Experiment gives Zr3Au (Pm-3n) a volume of 20.64 Å³/atom (diffraction).
Q: What does SevenNet-0 (machine-learned potential) give for A15 Zr3Au?
A: The volume is 21 A^3/atom.

Task: estimate the GGA-PBE result for In2NiAg [F-43m, No. 216].
Answer: min. optical phonon freq. at Γ (imag. as negative) 52.77 cm-1

Q: What does HSE06@PBE give for MoSTe [R3m, No. 160]?
A: The calculated electronic band gap is 0.7 eV.

Q: What does r²SCAN give for Ga2AlN3 [P63mc, No. 186]?
A: The heat of formation is -1.0 eV/atom.

Task: estimate the HSE06@PBE result for AgBiO2 [P63/mmc, No. 194].
Answer: calculated electronic band gap 1.7 eV

Task: estimate the GGA-PBE result for Li4H3O3Br [P21/m, No. 11].
Answer: total (electronic + ionic) dielectric constant 5

Q: What does GGA-PBEsol give for K2TeOF4 [Cmcm, No. 63] (at p = 4.5 GPa) (remark: doubtful)?
A: The mh* (harmonic average over directions) is 6.403 m0.

Q: What does GGA-PBE give for PdNi2 [Immm, No. 71] (antiferromagnetic order between adjacent (110) planes)?
A: The maximum spin magnetic moment on a single atom is 0.390 μ_B and the total energy relative to the FM-initialised calculation is 67.59 meV per Ni atom.

Q: What does GGA-PBEsol give for Cd3SiO5 [P4/nmm, No. 129] (biaxially strained by -0.5% in the (001) plane)?
A: The volume is 13 A^3/atom.

Task: estimate the LDA result for InAlNSb [R3m, No. 160].
Answer: heat of formation -0.1 eV/atom

Task: estimate the r²SCAN result for PbRu2SnO6 [P4/mmm] (remark: doubtful).
Answer: heat of formation -1.0 eV/atom

Q: What does GGA-PBEsol give for Cu5Ni [P-6m2, No. 187]?
A: The volume is 11 A^3/atom.